DFT results

According to r2SCAN+rVV10, KSrBi [Pnma] (temperature: 300) has a κ$_{L}$ along c at 300 K (r2SCAN-BTE) of 1.03 W m⁻¹ K⁻¹.
According to DFT-PBEsol, TbCoGeH$_{2}$ [P6$_{3}$/mmc] has a modulus of elasticity in shear of 58 GPa and an elastic modulus (E) of 149 GPa.
At the r2SCAN+rVV10 level, SbNOF6 [P1] shows a ρ of 3.74 g/cc, an E$_{hull}$ (compound itself excluded from the hull) of -61 meV per atom and a cohesive energy of the solid of 3.67 eV atom⁻¹.
According to Meep, on r2SCAN+rVV10, Hf$_{4}$GeN$_{3}$ [P6$_{3}$/mmc] has a wire-grid extinction ratio (ER) at λ = 193 nm of 32.3 dB and a transmittance of the wire-grid polariser at a wavelength of 193 nm of 27 %.
At the DFT-r2SCAN level, the (110) face of CaScO$_{2}$ [Fd$\bar{3}$m] shows a γ$_{surf}$ of 1.05 J/m^2.
According to r2SCAN+U, RbCrTiV$_{2}$O$_{8}$ [Cm] has a formation enthalpy of -2.64 eV atom⁻¹.
At the DFT-HSE06 level, Ga$_{3}$B$_{17}$N$_{18}$ [Amm2] shows an atomic volume of 17.7 Å³/atom.
According to r2SCAN+U, Cu$_{3}$In$_{2}$AlO$_{6}$ [P6$_{3}$/mcm] (temperature: 300, grain: 50) has a c-axis lattice thermal conductivity at 300 K from the Boltzmann transport equation with r2SCAN+U of 20.01 W m⁻¹ K⁻¹ and a κ$_{L}$/κ$_{L}$,bulk for 50 nm grains at 300 K (r2SCAN+U) of 35 %.
At the Boltzmann equation in the hybrid HSE06 level, CaTiTa$_{3}$V$_{2}$Co$_{2}$Ru$_{4}$Sb$_{7}$ [R3m] (temperature: 300, grain: 100) shows a HSE06-BTE ⟨κ$_{l}$⟩ at 300 K of 7.27 W m⁻¹ K⁻¹, a κ$_{L}$ along the lowest-κ direction at 300 K (HSE06, BTE) of 2.81 W m⁻¹ K⁻¹, a HSE06 Boltzmann-transport lattice thermal conductivity anisotropy (highest/lowest direction) at 300 K of 3.39, a mode-averaged relative phonon linewidth ⟨Γ/ω⟩ (HSE06 + BTE, 300 K) of 0.59 %, an off-diagonal fraction κ$_{OD}$/κ$_{L}$ at 300 K from phonon Boltzmann transport at the HSE06 level of 2.55 % and a direction-averaged κ$_{L}$ for 100 nm grains at 300 K from the HSE06 phonon BTE of 4.61 W m⁻¹ K⁻¹.
According to AMSET (r2SCAN's bands fitted to HSE06's, with spin-orbit coupling), GeSiBr [P$\bar{3}$m1] (temperature: 300, bands: hse06, carriers: electrons, doping: 19) has an electron mobility at 300 K (AMSET) of 591 cm²/Vs, an electron mobility μ$_{e}$ at 300 K along the second-highest-mobility axis (AMSET) of 874 cm²/Vs, a Fröhlich scattering fraction for electrons in the impurity-free crystal at 300 K of 94 %, an electron POP scattering rate at 300 K (undoped crystal) of 17.8 per ps, an AMSET-calculated mobility at 300 K for an electron concentration of 10¹⁹ cm⁻³ of 376 cm²/Vs and an electrical conductivity σ calculated with AMSET for 10¹⁹ cm⁻³ electron doping at 300 K of 603 S/cm.
According to r2SCAN+U, AlCrMoO$_{6}$ [P4$_{2}$nm] has a ρ of 5.02 g/cc and an E$_{hull}$ (compound itself excluded from the hull) of 33 meV per atom.
According to r2SCAN+rVV10, the (101) face of Sn$_{2}$SbAs$_{3}$ [Imm2] has a γ$_{surf}$ of 0.50 J/m^2.
According to DFT-r2SCAN, orthorhombic Y$_{2}$TiO$_{5}$ [Pnma] has a modulus of elasticity in shear of 72 GPa and an elastic modulus (E) of 185 GPa.
At the DFT-r2SCAN level, NaCu$_{3}$S$_{8}$ [R$\bar{3}$] shows a ρ of 3.76 g/cc, an E$_{hull}$ (compound itself excluded from the hull) of 66 meV per atom, a cohesive energy of the solid of 3.28 eV atom⁻¹ and a DOS at the Fermi level of 0.66 per eV per atom.
According to Boltzmann equation in PET-MAD, on a structure that the potential relaxed and DFT didn't, ZnBeTe$_{2}$ [P$\bar{4}$m2] (temperature: 300) has an average κ$_{L}$ at 300 K (MLIP, BTE) of 20.23 W m⁻¹ K⁻¹, a κ$_{L}$ along the highest-κ$_{L}$ direction (BTE, MLIP, 300 K) of 22.35 W m⁻¹ K⁻¹, a min. principal κ$_{L}$ (300 K, BTE, MLIP) of 15.98 W m⁻¹ K⁻¹, a lattice thermal conductivity anisotropy ratio κ$_{max}$/κ$_{min}$ at 300 K (BTE, machine-learned potential) of 1.40, a mean lattice contribution to the thermal conductivity at 300 K with all elements monoisotopic (Boltzmann equation, machine-learnt potential) of 21.79 W m⁻¹ K⁻¹ and a mean ratio of phonon linewidth to phonon frequency at 300 K from the Boltzmann equation with MLIP force constants of 0.70 %.
According to DFT-r2SCAN, the (100) face of AgBi$_{3}$O$_{6}$ [P2$_{1}$/c] has a γ$_{surf}$ of 0.55 J/m^2.
According to DFT-r2SCAN, Co$_{7}$NiSi$_{16}$ [Fm$\bar{3}$m] has a bulk modulus B$_{0}$ of 196 GPa.
At the DFT-r2SCAN level, the (001) face of Cu$_{5}$CdSn$_{2}$Te$_{4}$Se$_{4}$ [P$\bar{4}$2m] shows a γ$_{surf}$ of 0.38 J/m^2.
Experimentally, LiAlO2 (P41212) has a thermal conductivity of 13.5 W/(m K) (300 K, experimental value quoted from Ortiz et al.). According to Boltzmann equation in r2SCAN+rVV10, alpha-LiAlO2 [R-3m] (temperature: 300, grain: 20) has an average lattice thermal conductivity at 300 K from the Boltzmann transport equation with r2SCAN of 25.88 W m⁻¹ K⁻¹, a smallest eigenvalue of the κ$_{L}$ tensor at 300 K (r2SCAN-BTE) of 11.46 W m⁻¹ K⁻¹, a ratio of maximum to minimum directional lattice thermal conductivity at 300 K from the Boltzmann transport equation with the r2SCAN functional of 2.89, an average frequency-normalised phonon linewidth at 300 K (Boltzmann transport, r2SCAN) of 1.27 %, a proportion of κ$_{L}$ due to wave-like phonon tunnelling at 300 K (Boltzmann equation, r2SCAN) of 1.46 % and a r²SCAN+rVV10 κ$_{l}$,avg at T = 300 K and grain size d = 20 nm of 13.3 W m⁻¹ K⁻¹.
According to r2SCAN0, Y$_{3}$ScO$_{6}$ [Ia$\bar{3}$] has a calculated bandgap energy of 6.43 eV.
At the DFT-r2SCAN level, the (331) surface of Rh2P [Fm-3m] shows a γ$_{surf}$ of 1.89 J/m^2.
According to DFT-r2SCAN, B2 HfPt has a ρ of 17.07 g/cc, an E$_{hull}$ (compound itself excluded from the hull) of 211 meV per atom and a DOS at the Fermi level of 0.70 per eV per atom.
According to Boltzmann equation in r2SCAN+rVV10, GeAsTe [Pnna] (temperature: 300) (remark: relaxed again to a c axis 7% longer than its try's) has an average lattice thermal conductivity at 300 K from the Boltzmann transport equation with r2SCAN of 2.28 W m⁻¹ K⁻¹, a smallest eigenvalue of the κ$_{L}$ tensor at 300 K (r2SCAN-BTE) of 0.56 W m⁻¹ K⁻¹, a ratio of maximum to minimum directional lattice thermal conductivity at 300 K from the Boltzmann transport equation with the r2SCAN functional of 5.83, an average frequency-normalised phonon linewidth at 300 K (Boltzmann transport, r2SCAN) of 0.85 % and a proportion of κ$_{L}$ due to wave-like phonon tunnelling at 300 K (Boltzmann equation, r2SCAN) of 3.46 %.
According to DFT-r2SCAN, KBa$_{2}$CrNbReO$_{9}$ [P6$_{3}$/mmc] has a ρ of 6.73 g/cc, an E$_{hull}$ (compound itself excluded from the hull) of 47 meV per atom, a cohesive energy of the solid of 5.83 eV atom⁻¹ and a DOS at the Fermi level of 0.19 per eV per atom.
As measured, GeTe (R3m) has an optical gap of 0.5 eV. According to HSE06 with spin-orbit coupling, gamma-GeTe [Pnma] has a calculated bandgap energy of 0.50 eV.
At the r2SCAN+U level, MgCoCrO4 [Imma] shows a formation enthalpy of -2.19 eV atom⁻¹.
At the DFT-r2SCAN level, the (012) face of SnBrF [Pnma] shows a γ$_{surf}$ of 0.14 J/m^2.
According to HSE06+D3, of the electrons alone, at long wavelengths, CuAlSi$_{2}$P$_{4}$ [I$\bar{4}$2m] has a n$_{max}$ − n$_{min}$ of 0.089 and a refr. index of 3.055.
According to AMSET without the carriers' screening of phonons (r2SCAN's bands fitted to HSE06's, with spin-orbit coupling), BaCu$_{2}$O$_{4}$ [Cmmm] (temperature: 900, bands: hse06, carriers: electrons, doping: 19) has an AMSET-predicted Seebeck coefficient α at 900 K for 10¹⁹ cm⁻³ electron doping of -523 uV/K, an AMSET-calculated power factor (PF) at 900 K, maximised over electron concentration of 4.7 μW/(cm K²), an n-type PF_max at 900 K (AMSET, best axis) of 9.9 μW/(cm K²), an AMSET peak σS² along the most favourable axis divided by σS² along the least favourable axis at equal n-type doping and 900 K of 63.4 and a maximum figure of merit zT under electron doping at 900 K using an assumed lattice thermal conductivity of 0.36.
According to DFT-r2SCAN, the (011) face of NaCoPtO$_{4}$ [Imma] (nonmagnetic calculation) has a γ$_{surf}$ of 1.56 J/m^2.
At the DFT-PBEsol level, Fe$_{2}$Al [I4/mmm] shows a minimum eigenvalue of the electron-phonon resistivity tensor ρ$_{e}$-ph at 300 K of 19.86 μΩ·cm, an average phonon-limited current spin polarization of 49 %, an abs(mean current spin polarization), e–ph scattering only of 49 % and a phonon-limited current spin polarization P, maximized over direction of 50 %.
Measurements on BiTaO4 (P-1) find a band gap of 3.06 eV (powder, UV-vis diffuse reflectance). At the DD-r2SCANH with spin-orbit coupling level, orthorhombic bismuth tantalate shows a calculated bandgap energy of 4.81 eV.